Simulation summary

## Ti3CuZn2 (P4/mmm, tetragonal)
GGA-PBEsol results
volume: 14.5 Å³ per atom

## Ag3Ga2 (P-3m1, trigonal)
r²SCAN results
volume: 18.1 Å³ per atom

## HfPdAgAl (F-43m), at 20 GPa
HISS+SOC results
volume: 15.2 Å³ per atom

## RbLiZnF6 (P312)
HSE06 results
volume: 15.9 Å³ per atom

## chalcopyrite MgSiAs2 (I-42d, tetragonal), under biaxial strain of +1.6% in the (100) plane
PET-OMAD-S+D3(BJ) (machine-learned potential) results
volume: 22.9 Å³ per atom

## In4RhCu (I422, tetragonal)
r²SCAN results
volume: 19.5 Å³ per atom

## SrMg2CuGa (I4mm, tetragonal)
GGA-PBEsol results
volume: 22.6 Å³ per atom

## HgCdSn2Sb4 (I-4, tetragonal)
HSE06 results
volume: 34.8 Å³ per atom

## Cu2CdSnSSe3 (Cm, monoclinic)
r²SCAN+rVV10 results
volume: 23.3 Å³ per atom

## Ga2AlPAs2 (I-4m2, tetragonal), under biaxial strain of +0.8% in the (001) plane
GFN1-xTB (tight binding) results
volume: 22.8 Å³ per atom

## BaAg4Sb2 (R-3m, rhombohedral)
OFR2 results
volume: 23.9 Å³ per atom

## Ca2SnS3 (Immm, orthorhombic)
PET-OMAD-S (machine-learned potential) results
volume: 23.0 Å³ per atom

## N2S3O2 (C2/c, monoclinic), P = 8 GPa
PET-OMat-S+D3(BJ) (machine-learned potential) results
volume: 12.6 Å³ per atom

## 4H-SiC (P63mc), started as P63mc
PET-OMAD-S (machine-learned potential) results
volume: 10.4 Å³ per atom
experimental value: SiC (R3m): volume 10.36 Å³/atom (diffraction)

## half-Heusler ScRhTe
vdW-DF3-opt1 results
volume: 20.5 Å³ per atom

## Zr2VAl3 (R-3m)
GGA-PBEsol results
volume: 17.3 Å³ per atom